Simulation summary

Compound & Symmetry & Case & Method & Remark & Calculated smallest direct gap [eV] & experiment \\
\hline
MgS & F-43m & - & HSE03 & - & 4.305 & - \\
Ge2 O10 Sn3 & #65 & - & HSE & - & 2.446 & - \\
Hg1 I4 Zn1 & #115 & +2.4% biaxial strain in the (001) plane & HSE06@PBE & - & 2.400 & - \\
4H-zinc sulphide & #186 & started as P63mc (form 2) & HSE06@PBE & - & 3.354 & band gap 3.85 eV (4H) \\
Pb2 S1 Se1 & - & two-dimensional structure & GGA-PBE & - & 1.424 & - \\
LiBeAs & P4/nmm & +0.75% biaxial strain in the (110) plane & HSE06@PBE & - & 1.949 & - \\
2H-indium(III) arsenide & - & - & HSE & - & 0.217 & InAs (wurtzite, P63mc): band gap 0.48 eV (nanostructure, 10 K, polarized photocurrent spectroscopy) \\
Cu3 Hf1 Rb1 Se4 & #215 & - & HSE & - & 2.849 & - \\
Al3 As1 P2 & #156 & - & TPSS & - & 2.042 & - \\
In3 Na1 P4 Sr1 & #215 & - & HSE & - & 0.973 & - \\
BN (boron nitride) & #194 & +3.6% biaxial strain in the (0001) plane & HSE03 & - & 4.386 & BN (hexagonal (layered), P63/mmc): smallest direct gap 6.42 eV (film, 300 K, photocurrent excitation spectroscopy) \\
Ge1 Si1 & #62 & - & GW (G0W0 from PBEsol) & doubtful: the step to a band edge, which was taken from another method's bands, may not hold here & 0.734 & - \\
Al1 In1 O3 & #161 & -1% biaxial strain in the (0001) plane & GGA-PBE & - & 2.366 & - \\
Ga4 S2 Se1 Te1 & #156 & +2% uniaxial strain along [1-100] & HSE & - & 0.719 & - \\
Ga1 In1 S1 Se1 & - & two-dimensional structure, -1% biaxial strain in its plane & DFT-LDA & - & 1.352 & - \\
CuAlS$_{2}$ (copper aluminum sulfide) & #31 & - & AM05 & - & 0.429 & CuAlS2 (I-42d): band gap 3.35 eV \\